Formula & Symmetry & Case & Functional & Remark & Result & experiment \\
\hline
Ag2BiGaO4 & P-3m1 & - & HSE06 & - & bulk modulus 109 GPa & - \\
hexagonal MgRh$_{5}$ & P$\bar{6}$2m & (0001)-plane biaxial strain: +2% & r²SCAN & - & density of states within about 0.2 eV of the Fermi level 1.168 states/eV per atom; energy relative to the unstrained cell 12.81 meV/atom; mean in-plane stress, positive in tension 6.986 GPa & - \\
GeNiZr half-Heusler & - & (001)-plane biaxial strain: -1.5% & SG4 & - & energy relative to the unstrained cell 7.348 meV/atom; mean in-plane stress, positive in tension -4.753 GPa & - \\
tetragonal MgRhZr$_{2}$ & P4mm & +1.5% strain along [110], no Poisson relaxation & optB88-vdW & - & density of states within about 0.2 eV of the Fermi level 0.521 states/eV per atom; mean Fermi velocity 3.935 10⁵ m/s; energy relative to the unstrained cell 2.189 meV/atom; uniaxial stress, positive in tension 2.403 GPa & - \\
beta-cristobalite O$_{2}$Si & I$\bar{4}$2d & (001)-plane biaxial strain: +1.6% & MS2 & - & volume 15.7 Å³ per atom & unstrained O2Si (P3221): volume = 13.03 Å³/atom (diffraction) \\
orthorhombic In$_{2}$LaPdSi & Imm2 & - & HSE06 & - & volume 22.1 Å³ per atom & - \\
HgGePAs & I212121 & - & PET-OMAD-S (machine-learned potential) & - & shear modulus (Hill average) 28.78 GPa; Young's modulus (Hill average) 75.45 GPa; Poisson's ratio (Hill average) 0.311; longitudinal speed of sound in a polycrystal 3.957 km/s; transverse speed of sound in a polycrystal 2.073 km/s; elastic Debye temperature 241.0 K & - \\
monoclinic AgO$_{4}$TaTl$_{2}$ & Cm & - & r²SCAN & - & volume 18.9 Å³ per atom & - \\
Nb3Pd & P4/mmm & - & r²SCAN & - & resistivity times mean free path, ρλ (along c) 8.124 10⁻¹⁶ Ω m²; energy relative to the Pm-3n structure 62.65 meV/atom & - \\
A15 GeNb$_{3}$ & - & uniaxially strained by -1.5% along [001] & PET-OMat-S (machine-learned potential) & - & energy relative to the unstrained cell 2.471 meV/atom; uniaxial stress, positive in tension -3.038 GPa & - \\
cubic Al$_{2}$Hg & Fm$\bar{3}$m & - & RPA@r2SCAN & - & formation energy 0.12 eV per atom & - \\
monoclinic Br$_{5}$ILa$_{2}$ & Cm & - & HSE06+D3(BJ) & - & volume 31.0 Å³ per atom & - \\
tetragonal PdSe & P4$_{2}$/mmc & - & PBEsol+DMFT & - & largest lasting moment of a d shell in the paramagnet 0.015 μB; largest instantaneous moment of a d shell 0.819 μB; mass enhancement of the quasiparticles 1.037 & - \\
Al3AsSb2 & P3m1 & -0.8% biaxial strain in the (0001) plane & PET-MAD-S 1.6 (machine-learned potential) & - & energy relative to the unstrained cell 1.315 meV/atom; mean in-plane stress, positive in tension -0.976 GPa & - \\
monoclinic BeCd$_{2}$MgSe$_{4}$ & Pm & fixed MgCd$_{2}$BeS$_{4}$ cell & r²SCAN & - & mean distance to the nearest neighbour 2.326 Å; mean distance from the Se site to its first shell of neighbours 2.383 Å & - \\
LiScAuAl & F-43m & - & PBEsol & - & lowest optical phonon at the zone centre (negative if imaginary) 176.4 cm⁻¹; mean electronic relative permittivity 19.59; mean lattice thermal conductivity at 300 K 10.45 W/(m K); mean lattice thermal conductivity at 300 K with a single isotope of each element 10.56 W/(m K); long-wavelength refractive index (mean over directions) 4.426; birefringence (extraordinary less ordinary index) 0.000 & - \\
orthorhombic BaSe$_{3}$ & Cmcm & - & PBE0 & - & theoretical band gap 1.75 eV & BaSe3 (P-421m): band gap = 1.6 eV (powder, optical absorption edge) \\
cubic AlSb & Pa$\bar{3}$ & - & PBEsol & doubtful: differences from other cells or methods may come from unequal k-meshes, smearings or other settings & highest zone-centre vibration of the computed cell 298.6 cm⁻¹ & - \\
rhombohedral Cl$_{6}$InKLi$_{2}$ & R$\bar{3}$ & - & MACE-MPA-0 (machine-learned potential) & - & volume 27.7 Å³ per atom & - \\
hexagonal CGaK & P6$_{3}$/mmc & - & SevenNet-l3i5 (machine-learned potential) & - & highest zone-centre vibration of the computed cell 675.5 cm⁻¹ & - \\
hexagonal Al$_{3}$Cu$_{2}$IrY$_{3}$ & P$\bar{6}$2m & - & r²SCAN & - & resistivity from phonons at 300 K (in the basal plane) 134.1 μΩ cm; resistivity from phonons at 300 K (along c) 59.85 μΩ cm; electron-phonon coupling constant λ 1.014; electrons' mean free path at 300 K 2.177 nm & - \\
monoclinic AgAlGeS$_{2}$Se$_{2}$ & C2 & - & TM & - & energy of mixing from AgAlGeSe4 and AgAlGeS4 in the I-4 structure 3.151 meV/atom & - \\
monoclinic NbSi$_{4}$Ti$_{2}$Zr & Pm & - & PET-OMAD-S (machine-learned potential) & - & formation energy -0.85 eV per atom & - \\
tetragonal F$_{4}$HgMg & P4/mmm & - & AK13 & - & extinction coefficient at 193 nm 0.424; long-wavelength refractive index (mean over directions) 1.572; birefringence (extraordinary less ordinary index) 0.008 & - \\